Compound; Space group; System; Theory; Remark; Result; measured
MoLaKO₄; I4mm; -; rSCAN; -; "density of states within about 0.2 eV of the Fermi level 0.266 states/eV per atom; spin polarisation near the Fermi level 80.07 %; largest spin moment on one atom 1.429 μB"; -
ordered PtGe₀.₁₂₅Si₀.₈₇₅; Cm; +0.5% biaxial strain parallel to (010); DFT-PBEsol; -; "density of states within about 0.4 eV of the Fermi level 0.254 states/eV per atom; energy relative to the unstrained cell 0.592 meV/atom; mean in-plane stress, positive in tension 1.149 GPa"; -
HfZrS4; P-3m1; -; PBE+D3(BJ); -; volume 21.6 Å³ per atom; -
Zr₂SrBaO₆; Amm2; +3% (100) biaxial strain, out-of-plane dimension fixed; SCAN; -; calculated band gap 3.85 eV; -
MoW₂TaS₈; Pmm2; -; GFN1-xTB (tight binding); -; calculated band gap 0.00 eV; -
SnPbSSe; Pmm2; -2.25% biaxial strain parallel to (001); DFT-PBE; without LO-TO splitting; highest zone-center phonon frequency 169 cm⁻¹; -
TaNbCo4; F-43m; no spin; rSCAN; -; calculated band gap 0.00 eV; -
Pt₃MgN₃F₃; Pm; -1% biaxial strain parallel to (001); DFT (LDA); -; volume 12.6 Å³ per atom; -
Co₄HgCdO₈; F4̄3m; -; DFT (LDA); -; calculated smallest direct gap 0.333 eV; -
AlGaIn₂O₆; Cm; uniaxial strain ε = +2.4% along [100]; DFT-PBE; -; "energy relative to the unstrained cell 1.813 meV/atom; uniaxial stress, positive in tension 2.129 GPa"; -
WSiC₂; P3m1; -; DFT (r2SCAN); -; bulk modulus 245 GPa; -
LaAgAu; P-6m2; -; vdW-DF; -; volume 26.0 Å³ per atom; -
ScYN₂; P4/mmm; -; optB86b-vdW; -; bulk modulus 182 GPa; -
Ti2Ni2AlP; R3m; on the lattice of Ti2Pt2AlP; GW (G0W0@PBE); -; calculated smallest direct gap 0.671 eV; -
h-BN; -; -; DFT (LDA); -; bulk modulus 138 GPa; bulk modulus 27.4 GPa (hexagonal layered, AA' stacking, 300 K, high-pressure powder XRD in diamond anvil cell)
InGaAsBi; Pmm2; fixed InGaAsSb cell; DFT-PBEsol; doubtful; density of states within about 0.2 eV of the Fermi level 0.069 states/eV per atom; -
Sb₂SSeI₂; -; 2D form, in-plane strain: +1.5%, biaxial; r²SCAN+D3(BJ); -; electron affinity 4.39 eV; -
WGeSiO6; P2; +3% uniaxial strain along [001]; DFT-PBE; -; "longest distance from Si to its first shell of neighbours 1.642 Å; mean transverse strain -1.078 %"; -
ordered Ta₀.₅Nb₀.₅C; Fd3̄m; -; rVV10; -; density of states within about 0.4 eV of the Fermi level 0.338 states/eV per atom; -
SnSe2; -; sheet, +2% biaxial strain in its plane; HSE06@PBE; -; electron affinity 5.21 eV; -
ZrLi₂TeO₆; R3; -; DFT-PBEsol; -; mean electron effective mass 0.80 electron masses; -
HfZrO4; I-4m2; -; DFT-PBEsol; -; "lowest optical phonon at the zone centre (negative if imaginary) 127.2 cm⁻¹; mean electronic relative permittivity 4.308; long-wavelength refractive index (mean over directions) 2.076; birefringence (extraordinary less ordinary index) -0.036"; -
ordered Hf₀.₅Ti₀.₅Ge; Pmmn; -; DFT-PBE; -; density of states within about 0.4 eV of the Fermi level 0.502 states/eV per atom; -
fcc Ir; Fm-3m; at 3 GPa; DFT-PBE; -; "lattice constant a 3.863 Å; density 22.16 g/cm³; mean distance to the nearest neighbour 2.731 Å; shortest distance from Ir to its first shell of neighbours 2.731 Å; longest distance from Ir to its first shell of neighbours 2.731 Å; change in volume -0.838 %"; Ir (fcc, Fm-3m) at ambient pressure: a = 3.83 Å (298 K), density 22.5 g/cm³ (293 K)